Within the study of a molecule's splitting in DFT (r²SCAN, on a path from the gas that only a learned potential relaxed), the (110) surface of LaNi3Rh2 (Cmmm) (remark: on the LaRh side of (110)) is found to have an activation barrier E_a for dissociative adsorption of H2S(g) calculated with the r2SCAN functional of 0.00 eV.
Within r²SCAN, the (100) surface of ZrNiGe (Pnma) (no spin) is found to have an electron work function of 3.71 eV.
Si2Se (Cmcm) was studied in PBEsol, where its percentage area of the main crystallographic form in the equilibrium habit equals 91 % and its elongation of the crystal's equilibrium form equals 1.22.
FeAl2O4 (I41/amd) was studied in r²SCAN, where its K_0 equals 208 GPa. Measurements on FeAl2O4 (Fd-3m) find a bulk modulus of 210.3 GPa (single crystal, MHz ultrasonics).